Relaxed structures from a DFT study of Ga on Nb's site in Nb2O5 (C2/c)

They can include metastable forms and reference structures, such as a clean host or a free molecule. Learned potentials proposed many of the starting structures, and made any amorphous part.

A periodic cell (GaNb19O50), relaxed in r2SCAN with forces of up to 0.21 eV/Å left:
70
Lattice="6.3972 -7.3394 0.0298 -7.8231 -2.4465 5.3619 -4.9713 -7.3394 -5.4214" pbc="T T T"
Nb -0.589 -13.628 -4.063
Nb -3.512 -11.06 -4.096
O -5.288 -6.96 -3.976
Ga -3.543 -6.166 -3.894
O -1.712 -15.017 -3.353
O -1.78 -10.111 -3.373
O -4.28 -9.542 -2.905
O 2.12 -11.968 -2.835
O -0.669 -12.434 -2.624
O -7.086 -10.043 -2.544
O -0.697 -7.581 -2.51
O -3.265 -11.926 -2.07
O 3.158 -9.407 -1.99
O -3.237 -6.984 -2.028
O -6.048 -12.599 -1.469
Nb -4.272 -13.388 -1.361
Nb -1.383 -10.999 -1.405
Nb -7.815 -8.528 -1.377
Nb -4.25 -8.526 -1.397
Nb -1.441 -6.056 -1.362
Nb 2.147 -10.987 -1.344
O 0.356 -10.23 -1.302
O -6.058 -7.784 -1.343
Nb 2.145 -6.057 -1.315
O 0.367 -5.333 -1.341
O -8.843 -11.974 -0.692
O -2.468 -9.456 -0.73
O 4.022 -6.925 -0.655
O -2.452 -4.516 -0.674
O -2.646 -14.437 -0.65
O -4.991 -10.052 -0.193
O -4.976 -5.152 -0.161
O 1.386 -2.699 -0.177
O -5.597 -14.863 -0.147
O 1.487 -7.549 -0.107
O -6.992 -14.501 0.012
O -1.482 -12.045 0.097
O -7.79 -9.521 0.14
O -1.431 -7.067 0.145
O -1.419 -2.15 0.167
O -10.347 -10.091 0.588
O 2.652 -5.127 0.626
O -4.01 -12.618 0.67
O -3.954 -7.69 0.672
O -3.927 -2.791 0.708
O -6.819 -11.742 1.314
Nb -5.045 -11.057 1.326
Nb -8.639 -10.976 1.31
O -0.361 -9.342 1.292
Nb -2.177 -8.637 1.294
O -6.793 -6.891 1.3
Nb -8.611 -6.191 1.312
Nb -5.021 -6.166 1.349
O -0.335 -4.441 1.31
Nb -2.106 -3.679 1.332
Nb 1.401 -8.627 1.384
O -3.181 -10.16 1.986
O -9.625 -7.708 1.955
O -3.11 -5.257 2.029
O -5.679 -9.51 2.525
O 0.676 -7.123 2.577
O -5.652 -4.648 2.551
O -2.119 -7.621 2.806
O -8.545 -5.18 2.833
O -4.641 -2.107 3.344
O -4.607 -6.99 3.369
Nb -2.816 -6.031 3.923
Nb -2.868 -10.974 3.999
O -1.084 -10.231 3.974
Nb -5.715 -3.583 4.073

A periodic cell (GaNb47O120), relaxed in r2SCAN:
168
Lattice="-12.7944 0 -0.0595 -3.5454 7.3394 -10.813 -3.5454 -7.3394 -10.813" pbc="T T T"
O -17.449 -0.278 -21.027
O -7.413 0.388 -20.177
O -10.22 -0.363 -19.6
O -12.771 0.3 -19.131
O -15.645 -0.257 -18.778
O -11.771 -2.07 -18.271
O -18.162 0.37 -18.292
Nb -9.958 -1.168 -17.575
Nb -6.384 -1.161 -17.593
Nb -16.364 1.3 -17.644
Nb -12.781 1.297 -17.601
O -14.576 2.015 -17.641
O -8.18 -0.45 -17.538
O -17.381 -2.071 -16.969
O -17.376 2.828 -16.954
O -10.992 0.364 -16.929
O -13.518 -0.257 -16.461
O -7.085 -2.715 -16.393
O -7.107 2.179 -16.396
O -16.351 0.311 -16.099
O -9.941 2.703 -16.082
O -9.951 -2.166 -16.043
O -12.472 -2.793 -15.573
O -12.48 2.108 -15.557
O -6.077 -0.356 -15.527
O -15.279 -1.969 -14.956
Nb -17.046 -1.209 -14.952
O -8.878 -4.436 -14.886
Nb -10.667 -3.704 -14.901
Nb -7.095 -3.723 -14.883
Nb -13.49 -1.244 -14.932
O -8.894 0.469 -14.865
Nb -10.681 1.211 -14.888
Nb -7.108 1.187 -14.874
O -15.287 2.911 -14.908
Nb -17.073 3.635 -14.916
Nb -13.512 3.666 -14.882
O -5.24 -2.812 -14.185
O -11.698 -0.358 -14.235
O -5.298 2.091 -14.201
O -11.683 4.538 -14.233
O -14.214 0.282 -13.751
O -14.236 -4.644 -13.711
O -7.779 -2.18 -13.7
O -7.812 2.73 -13.7
O -14.201 5.176 -13.704
O -17.029 -5.168 -13.457
O -10.675 -2.725 -13.36
O -17.048 -0.251 -13.406
O -10.664 2.187 -13.352
O -17.057 4.615 -13.374
O -13.219 -2.102 -12.883
O -13.182 2.809 -12.853
O -6.729 -4.535 -12.839
O -6.776 0.348 -12.823
O -6.793 5.273 -12.819
Nb -4.927 -3.584 -12.291
O -15.991 -2.805 -12.318
Nb -11.365 -6.086 -12.22
Nb -7.791 -6.053 -12.16
O -9.584 -5.323 -12.19
Nb -14.21 -3.606 -12.211
Nb -11.378 -1.178 -12.204
Nb -7.808 -1.187 -12.167
O -9.588 -0.463 -12.186
Nb -14.206 1.265 -12.213
Nb -4.987 1.283 -12.163
O -15.992 1.995 -12.213
Nb -11.393 3.736 -12.179
Nb -7.817 3.724 -12.171
O -9.599 4.45 -12.176
Nb -14.231 6.215 -12.17
Nb -4.986 6.153 -12.171
O -12.567 -4.63 -11.508
O -5.985 -2.181 -11.479
O -12.399 0.359 -11.549
O -6.01 2.817 -11.506
O -12.417 5.27 -11.542
O -14.914 -0.28 -11.05
O -15.531 -5.063 -10.985
O -8.541 -2.709 -11.018
O -8.527 2.17 -11.016
O -14.943 4.637 -11.038
O -8.47 7.126 -10.97
O -4.144 -4.721 -10.777
O -11.339 -7.032 -10.678
O -11.42 -2.22 -10.711
O -11.375 2.732 -10.658
O -4.973 0.263 -10.647
O -4.992 5.187 -10.625
O -7.304 -5.129 -10.206
O -13.923 -2.835 -10.178
O -13.898 2.09 -10.172
O -7.482 -0.364 -10.148
O -7.518 4.544 -10.126
Nb -5.571 -6.285 -9.47
O -10.298 -4.444 -9.529
Nb -12.118 -3.761 -9.5
Nb -8.501 -3.734 -9.506
O -3.903 -1.998 -9.462
Nb -14.915 -1.27 -9.514
Nb -5.683 -1.251 -9.452
O -10.305 0.455 -9.503
Nb -12.093 1.186 -9.501
Nb -8.519 1.177 -9.487
O -3.926 2.912 -9.47
Nb -14.931 3.628 -9.522
Nb -5.712 3.645 -9.457
O -10.355 5.421 -9.538
Nb -8.583 6.07 -9.466
Nb -12.21 6.152 -9.524
Ga -14.918 -6.164 -9.344
O -13.162 -5.262 -8.864
O -13.107 -0.366 -8.86
O -13.134 4.554 -8.85
O -6.718 -2.775 -8.815
O -6.719 2.087 -8.819
O -2.845 -4.63 -8.268
O -9.228 -2.182 -8.343
O -2.846 0.283 -8.308
O -9.242 2.723 -8.329
O -2.86 5.16 -8.288
O -5.647 -5.114 -8.02
O -12.093 -2.748 -7.983
O -12.088 2.175 -7.973
O -5.665 -0.267 -7.924
O -5.698 4.611 -7.913
O -8.21 -4.528 -7.471
O -14.599 -2.078 -7.487
O -8.201 0.355 -7.452
O -14.61 2.811 -7.481
Nb -6.365 -3.657 -6.817
Nb -2.832 -3.638 -6.785
O -4.616 -2.878 -6.758
Nb -12.796 -1.197 -6.819
Nb -9.214 -1.206 -6.806
O -11.007 -0.48 -6.823
Nb -6.411 1.273 -6.772
Nb -2.84 1.269 -6.774
O -4.623 1.999 -6.772
Nb -12.811 3.729 -6.818
Nb -9.242 3.714 -6.797
O -11.02 4.446 -6.816
O -13.824 0.356 -6.174
O -7.422 -2.104 -6.123
O -7.433 2.817 -6.126
O -9.96 -2.715 -5.621
O -3.555 -0.266 -5.599
O -9.957 2.186 -5.624
O -12.798 -2.165 -5.272
O -12.795 2.724 -5.299
O -6.399 0.285 -5.241
O -8.919 -0.353 -4.759
O -2.527 -2.793 -4.693
O -2.521 2.087 -4.734
Nb -13.507 1.154 -4.154
O -5.337 -1.981 -4.057
Nb -7.122 -1.275 -4.096
Nb -3.547 -1.257 -4.068
O -11.723 0.434 -4.136
Nb -9.946 1.177 -4.1
O -1.744 -0.364 -3.399
O -8.153 2.102 -3.432
O -4.243 0.287 -2.872
O -7.121 -0.268 -2.555
O -9.636 0.367 -2.076
O -12.466 -0.431 -1.436
O -2.389 0.418 -0.677

A periodic cell (GaNb19O50), relaxed in HSE06 with forces of up to 0.31 eV/Å left:
70
Lattice="6.3972 -7.3394 0.0298 -7.8231 -2.4465 5.3619 -4.9713 -7.3394 -5.4214" pbc="T T T"
Nb -0.622 -13.617 -4.058
Nb -3.493 -11.046 -4.079
O -5.343 -6.902 -3.956
Ga -3.559 -6.172 -3.885
O -1.765 -10.094 -3.379
O -1.71 -15.003 -3.339
O -4.242 -9.547 -2.834
O -0.718 -12.435 -2.661
O 2.137 -11.983 -2.743
O -7.121 -10.029 -2.615
O -0.746 -7.565 -2.591
O -3.28 -11.945 -2.077
O 3.157 -9.439 -1.994
O -3.25 -7.016 -2.033
O -6.037 -12.658 -1.493
Nb -4.247 -13.388 -1.361
Nb -1.391 -11.009 -1.417
Nb -7.831 -8.534 -1.4
Nb -4.233 -8.54 -1.373
Nb -1.453 -6.066 -1.383
Nb 2.165 -10.993 -1.31
O 0.356 -10.329 -1.301
O -6.062 -7.895 -1.343
Nb 2.159 -6.061 -1.292
O 0.367 -5.435 -1.345
O -2.625 -14.43 -0.655
O -8.797 -12.012 -0.7
O -2.459 -9.477 -0.722
O -2.444 -4.543 -0.671
O 4.022 -6.96 -0.631
O -5.603 -14.836 -0.116
O -4.956 -10.041 -0.119
O 1.513 -7.544 -0.052
O -4.936 -5.141 -0.074
O 1.443 -2.687 -0.115
O -7.011 -14.515 -0.042
O -1.508 -12.039 0.038
O -7.841 -9.539 0.062
O -1.466 -7.077 0.067
O -1.452 -2.166 0.095
O -10.335 -10.108 0.572
O 2.594 -5.129 0.632
O -4.012 -12.592 0.656
O -3.959 -7.668 0.675
O -3.932 -2.757 0.707
O -6.8 -11.638 1.32
Nb -8.648 -10.978 1.286
Nb -5.026 -11.047 1.347
O -0.357 -9.239 1.294
Nb -2.19 -8.626 1.28
O -6.793 -6.795 1.304
Nb -8.628 -6.176 1.291
O -0.335 -4.323 1.308
Nb -2.117 -3.668 1.316
Nb 1.411 -8.612 1.393
Nb -5.016 -6.168 1.374
O -9.613 -7.668 1.95
O -3.163 -10.123 2.001
O -3.091 -5.232 2.042
O -5.635 -9.524 2.602
O 0.716 -7.118 2.627
O -5.617 -4.671 2.615
O -2.131 -7.597 2.728
O -8.592 -5.161 2.76
O -4.661 -2.128 3.341
O -4.593 -7.021 3.381
Nb -2.797 -6.016 3.885
Nb -2.889 -10.977 3.989
O -1.079 -10.34 3.984
Nb -5.707 -3.597 4.073

A periodic cell (GaNb19O50), relaxed in DD-RSH-CAM with forces of up to 0.12 eV/Å left:
70
Lattice="6.3972 -7.3394 0.0298 -7.8231 -2.4465 5.3619 -4.9713 -7.3394 -5.4214" pbc="T T T"
Nb -0.626 -13.618 -4.057
Nb -3.484 -11.036 -4.075
O -5.356 -6.879 -3.947
Ga -3.575 -6.162 -3.871
O -1.764 -10.086 -3.377
O -1.706 -14.996 -3.329
O -4.228 -9.553 -2.815
O -0.737 -12.427 -2.681
O 2.144 -11.988 -2.721
O -7.136 -10.022 -2.634
O -0.769 -7.557 -2.617
O -3.284 -11.953 -2.087
O 3.157 -9.45 -2
O -3.258 -7.02 -2.049
O -6.026 -12.689 -1.495
Nb -4.238 -13.391 -1.361
Nb -1.39 -11.014 -1.424
Nb -7.837 -8.544 -1.408
Nb -4.226 -8.546 -1.368
Nb -1.459 -6.073 -1.397
Nb 2.172 -11 -1.299
O 0.356 -10.367 -1.298
O -6.064 -7.937 -1.34
Nb 2.162 -6.067 -1.281
O 0.364 -5.475 -1.349
O -2.618 -14.431 -0.652
O -8.776 -12.03 -0.693
O -2.459 -9.482 -0.721
O -2.444 -4.553 -0.668
O 4.027 -6.968 -0.617
O -5.613 -14.835 -0.097
O -6.998 -14.523 -0.057
O -4.938 -10.032 -0.098
O 1.467 -2.683 -0.101
O -1.522 -12.041 0.016
O -7.861 -9.547 0.042
O 1.528 -7.54 -0.032
O -1.484 -7.084 0.04
O -4.918 -5.132 -0.046
O -1.468 -2.173 0.072
O -4.014 -12.585 0.647
O -10.336 -10.107 0.564
O 2.579 -5.128 0.629
O -3.961 -7.656 0.672
O -3.935 -2.746 0.704
O -6.796 -11.597 1.322
Nb -8.654 -10.971 1.273
O -0.359 -9.204 1.289
Nb -2.198 -8.617 1.273
O -6.793 -6.755 1.303
Nb -8.639 -6.168 1.282
O -0.334 -4.277 1.306
Nb -2.12 -3.658 1.307
Nb -5.026 -11.037 1.355
Nb 1.41 -8.607 1.398
Nb -5.016 -6.161 1.388
O -9.616 -7.655 1.949
O -3.16 -10.109 2.009
O -3.075 -5.222 2.057
O -5.615 -9.533 2.626
O 0.733 -7.128 2.645
O -5.594 -4.681 2.638
O -2.137 -7.591 2.708
O -8.61 -5.149 2.735
O -4.666 -2.139 3.337
O -4.592 -7.035 3.384
Nb -2.785 -6.022 3.88
Nb -2.898 -10.981 3.979
O -1.08 -10.378 3.983
Nb -5.708 -3.603 4.081

A periodic cell (GaNb19O50), relaxed in DD-RSH-CAM with forces of up to 0.20 eV/Å left:
70
Lattice="6.3972 -7.3394 0.0298 -7.8231 -2.4465 5.3619 -4.9713 -7.3394 -5.4214" pbc="T T T"
Nb -0.638 -13.521 -4.075
Nb -3.517 -11.041 -4.064
O -5.335 -6.73 -4.028
Ga -3.571 -6.038 -3.767
O -1.724 -15.023 -3.358
O -1.731 -10.087 -3.407
O 2.151 -11.897 -2.775
O -4.224 -9.517 -2.822
O -0.775 -12.456 -2.622
O -7.167 -10.062 -2.615
O -0.741 -7.6 -2.617
O -3.262 -11.888 -2.058
O -3.26 -6.995 -2.056
O 3.179 -9.438 -1.984
Nb -4.207 -13.414 -1.373
Nb -1.421 -11.008 -1.392
Nb -7.842 -8.56 -1.421
Nb -4.214 -8.537 -1.365
Nb -1.437 -6.079 -1.4
O 0.362 -5.481 -1.362
O -6.026 -12.899 -1.335
Nb 2.16 -10.951 -1.302
O 0.353 -10.349 -1.324
O -6.065 -7.973 -1.338
Nb 2.162 -6.081 -1.316
O -2.513 -14.396 -0.689
O -8.823 -11.923 -0.732
O -2.459 -9.466 -0.714
O -2.436 -4.563 -0.69
O 3.966 -7.008 -0.64
O -4.874 -15.01 -0.133
O -4.924 -10.05 -0.124
O 1.491 -7.591 -0.098
O -4.92 -5.144 -0.128
O 1.486 -2.615 -0.063
O -7.875 -14.435 0.055
O -1.486 -12.001 0.064
O -7.979 -9.556 0.068
O -1.484 -7.09 0.055
O -1.462 -2.182 0.103
O -10.352 -10.103 0.624
O -3.94 -12.555 0.665
O -3.955 -7.664 0.652
O 2.401 -5.179 0.658
O -3.939 -2.758 0.679
O -6.705 -11.669 1.339
Nb -8.473 -11.081 1.311
Nb -4.899 -11.022 1.348
O -0.342 -9.179 1.341
Nb -2.14 -8.592 1.3
O -6.765 -6.756 1.291
Nb -8.584 -6.166 1.309
Nb -4.965 -6.163 1.317
O -0.356 -4.287 1.336
Nb -2.163 -3.708 1.321
Nb 1.464 -8.567 1.378
O -3.144 -10.107 1.991
O -9.553 -7.661 1.99
O -3.149 -5.218 1.996
O -5.65 -4.662 2.542
O -5.622 -9.533 2.584
O 0.768 -7.063 2.578
O -2.185 -7.591 2.756
O -8.581 -5.153 2.76
O -4.661 -7.017 3.345
O -4.685 -2.141 3.354
Nb -2.874 -10.987 4.026
O -1.07 -10.384 4.001
Nb -2.884 -6.103 4.011
Nb -5.686 -3.66 3.984
